Computed values

formula; space group; system; observed; theory; remark; result
ScAu4As2; P4_2/mnm, tetragonal; -; -; MACE-MPA-0 (machine-learned potential); -; E_f -0.15 eV atom⁻¹
RuGa; Immm, orthorhombic; -; -; r²SCAN; -; bulk elastic modulus 202 GPa
LaHfSbO6; P312, trigonal; -; -; HSE06; -; effective mass of electrons 0.51 m_0
TiAl3N4; Pm-3m, cubic; -; -; TASK; -; DOS near E_F (about ±0.2 eV) 0.156 states/eV per atom
C14 Nb2Co3Si; -; -; -; HSE12s; -; theoretical bandgap energy 0.00 eV
Ru6Cu2IrCo6; Cm; +1.6% uniaxial strain along [001]; -; PBEsol; not the ground state; volume 12.2 A^3/atom
CaMnF6; Fm-3m, cubic; -; -; DD-r2SCANH; -; maximum site-projected spin moment 2.955 Bohr magnetons
CsNiS2; Immm; -; -; PET-OMat-S (machine-learned potential); -; bulk elastic modulus 16 GPa
Ti3Sb; Pm-3n, cubic; -; band gap = 0 eV (a metal, no gap); LAK; -; theoretical bandgap energy 0.00 eV
Pb3Mg2S5; C2/m, monoclinic; -; -; r²SCAN; -; volume 23.3 A^3/atom
RaNiCl6; R-3m, rhombohedral; -; -; BEEF-vdW; -; "shear modulus (VRH average) 6.36 GPa; Young's modulus E in the Hill approximation 16.93 GPa; elastic stiffness c11 19.45 GPa; elastic stiffness c12 10.58 GPa; elastic stiffness c13 12.32 GPa"
AgCu8; C2/m, monoclinic; -; -; PET-OMat-S (machine-learned potential); -; E_f 0.04 eV atom⁻¹
ordered Sn0.5Si0.125Ge0.375; Pmm2, orthorhombic; -; -; r²SCAN; -; volume 28.3 A^3/atom
Hf2Ti2PdCu; Cmmm; -3.6% biaxial strain in the (001) plane; -; CHGNet 0.3.0 (machine-learned potential); doubtful: it relaxed to a cell whose proportions differ from the given one's by over 8%; "total energy per atom referenced to zero strain 10.73 meV/atom; average in-plane normal stress (+ tensile, − compressive) -3.216 GPa"
Sb2RuFeO6; Cm, monoclinic; -3% uniaxial strain along [100]; -; r²SCAN; -; "largest Ru–ligand distance in the first coordination shell 2.103 Å; strain averaged over the two transverse directions 0.890 %"
PbTi2ZrO6; Fm-3m, cubic; at 8 GPa; -; PBEsol; doubtful; "DOS near E_F (about ±0.2 eV) 0.401 states/eV per atom; maximum site-projected spin moment 0.728 Bohr magnetons"
CdMnAu2; Fm-3m, cubic; -; -; TM; -; "DOS near E_F (about ±0.2 eV) 0.416 states/eV per atom; mean carrier speed at the Fermi energy 8.701 10⁵ m/s; spin polarization near E_F -32.27 %; maximum site-projected spin moment 3.990 Bohr magnetons"
ordered In0.75Ga0.25Te0.5S0.5; F222, orthorhombic; at 1.5 GPa; -; r²SCAN; -; "largest Ga–ligand distance in the first coordination shell 3.451 Å; relative change in volume ΔV/V_0 -5.279 %"
LiAgAlInS4; I-4, tetragonal; -; -; PBEsol; -; E_f -0.87 eV atom⁻¹
CTe2; Pbcn, orthorhombic; -; -; LDA; -; theoretical bandgap energy 1.10 eV
1T''-NbTe2; -; +2.25% uniaxial strain along [010]; unstrained NbTe2 (C2/m): band gap = 0 eV (a metal, no gap); LDA; -; theoretical bandgap energy 0.00 eV
Lu2Si2O7; Fd-3m, cubic; -; -; MACE-MPA-0 (machine-learned potential); -; bulk elastic modulus 224 GPa
CaBiO3; R-3; -; -; r²SCAN; -; effective mass of electrons 0.47 m_0
NiPbCl6; R-3, rhombohedral; -; -; optB88-vdW; -; E_f -0.91 eV atom⁻¹